Calculated properties

With DD-r2SCANH with spin-orbit coupling, we obtain for Cu3 K1 Se2 (P-3m1, trigonal) a theoretical electronic band gap of 2.43 eV.
With r2SCAN+U, we obtain for Mn1 Ni1 O6 Sn2 (R-3, rhombohedral) (remark: the magnetic order is undecided) a magnetic moment of 0.00 Bohr magnetons per atom.
Calculations on La3 S4 Se3 Ta1 (P63, hexagonal) with HSE yield a theoretical electronic band gap of 2.02 eV.
Calculations on Ti4Nb2CdB10O2 (P-6m2) with r²SCAN yield a magnetic moment of 0.00 Bohr magnetons per atom.
With r²SCAN, we obtain for Y2Co3GaO8 (P-1) a modulus of rigidity (G) of 61 GPa and an elastic modulus (E) of 163 GPa.
With r2SCAN+rVV10, against HSE06's band edges, we obtain for a hydrogen interstitial (H_i) in As3 Ca3 La1 (R3c, rhombohedral) an EC − ED of 0.70 eV, a defect acceptor level above the valence band edge of 0.33 eV, a deepest defect level measured from the nearest band edge of 0.33 eV and a formation energy of H_i⁺ at the VBM of 0.97 eV.
Calculations on a helium interstitial (He_i) in Hf2 In2 N1 (P-6m2, hexagonal) with r²SCAN yield an E_bind (single He interstitial) of -1.40 eV, a volume occupied by a single inserted He atom of 6.5 Å^3 and a Δμ_tot of the cell upon incorporation of a single He atom of 0.00 Bohr magnetons.
As measured, CdF2 (Fm-3m) has an electron mass of 0.4 m_e. With r2SCAN+rVV10, we obtain for CdF2 (cadmium fluoride) (P42/mnm, tetragonal) an electron effective mass for density of states calculations of 0.45 m₀, a valence-band DOS effective mass of 3.49 m₀, a minimum directional electron effective mass of 0.42 m₀, a m*e along the heaviest axis of 0.46 m₀, a splitting between the spin-up and spin-down conduction band minima of 0.00 eV and a smallest separation ΔE_min to the next band for near-edge hole states of 0.00 eV.
In the lab, Cu1 Ga1 Se1 Te1 (I-42d) shows a band gap of 1.4 eV (film, optical transmittance and reflectance). With HSE, we obtain for Cu1 Ga1 Se1 Te1 (I212121, orthorhombic) a theoretical electronic band gap of 1.23 eV.
With r²SCAN, we obtain for Pd5 Se2 (C2/c, monoclinic) a volume per atom of 16.4 Å^3/atom.
Calculations on SrHPO4 (strontium hydrogen phosphate) (P212121, orthorhombic) with HSE yield a magnetic moment of 0.00 Bohr magnetons per atom.
With r²SCAN, we obtain for Cd4 O9 Ta2 (P-3c1, trigonal) a magnetic moment of 0.00 Bohr magnetons per atom.
Calculations on Hg2Cd9 (P-6m2) with r2SCAN+rVV10 yield a weighted surface energy of the Wulff shape of 0.58 J/m^2, a fraction of the Wulff shape covered by the predominant {hkl} family of 40 %, a flatness of the minimum-surface-energy crystal shape of 1.25, an elongation of the equilibrium crystal habit of 1, a sphericity of the Wulff shape of 0.90 and an energy of formation of a 5 nm nanocrystal of 0.118 eV/atom.
Calculations on a neutral vacant aluminum site (VAl) in Al1 N2 Ta1 (P63/mmc, hexagonal) with r²SCAN yield a total magnetic moment change ΔM upon vacancy formation of 0.00 Bohr magnetons.
Calculations on Ge6 Hg1 In14 S28 (P-1, triclinic) with r2SCANh yield a heat of formation of -0.57 eV/atom.
Calculations on Cr1 Mg1 S4 Sc1 (Imma, orthorhombic) with r²SCAN yield a magnetic moment of 0.00 Bohr magnetons per atom.